{"compound": "CO₂ (carbon dioxide)", "space_group": "No. 136", "system": "under an applied pressure of 6 GPa", "method": "HSE06+D3", "atomic volume [A^3/atom]": 11.1, "measured": "CO2 (Pa-3) at ambient pressure: volume 14.82 Å³/atom (150 K, diffraction)"}
{"compound": "half-Heusler HfPtGe", "system": "+2.4% [001] uniaxial strain", "method": "rSCAN", "strain-induced change in total energy [meV per atom]": 4.246, "uniaxial stress σ (positive in tension) [GPa]": 2.956}